Calculated properties

Q: What does r2SCANh give for La2ZnO4 in Pnma?
A: The heat of formation is -3.09 eV/atom.

Q: What does r2SCAN+U+rVV10 give for double perovskite NiMnSc₂O₆?
A: The heat of formation is -2.79 eV/atom.

Q: What does r2SCAN+rVV10 give for Na₂TiTe₃ in C2/m?
A: The heat of formation is -0.97 eV/atom.

Q: What does HSE06 hybrid DFT give for KBiO₂ in C2/c?
A: The heat of formation is -1.32 eV/atom.

Q: What does r2SCAN+U give for Ti₂GeO₆ in Ibam?
A: The heat of formation is -2.71 eV/atom.

Task: estimate the r2SCANh result for orthorhombic Ta₃N₅.
Answer: heat of formation -1.29 eV/atom
When it is measured, the formation enthalpy is -849.8 kJ/mol, or -1.101 eV/atom (powder, high-temperature oxide melt drop solution calorimetry).

Task: estimate the HSE06+D3 result for Bi₂Se₂S in Pnma.
Answer: heat of formation -0.42 eV/atom

Task: estimate the revTPSS result for Nb₂WMo in Immm.
Answer: heat of formation -0.06 eV/atom

Task: estimate the r2SCAN+U+rVV10 result for Ba₂MnI₆ in P2₁/c.
Answer: heat of formation -1.68 eV/atom

Task: estimate the r2SCAN meta-GGA result for perovskite PrScO₃.
Answer: heat of formation -3.77 eV/atom

Q: What does r2SCAN meta-GGA give for SrAg3As2 in R-3m?
A: The heat of formation is -0.37 eV/atom.

Q: What does r2SCAN meta-GGA give for hexagonal delafossite CuScO₂?
A: The heat of formation is -2.59 eV/atom.

Task: estimate the r2SCAN meta-GGA result for VNi₂Ir in I4/mmm.
Answer: heat of formation -0.28 eV/atom

Q: What does r2SCAN+rVV10 give for CaLaMgTaO₆ in Pc?
A: The heat of formation is -3.46 eV/atom.

Q: What does r2SCAN meta-GGA give for Zn5In2S8 in I-4m2?
A: The heat of formation is -0.88 eV/atom.

Q: What does r2SCAN meta-GGA give for Mg18Zn8FeO27 in C2/m?
A: The heat of formation is -2.48 eV/atom.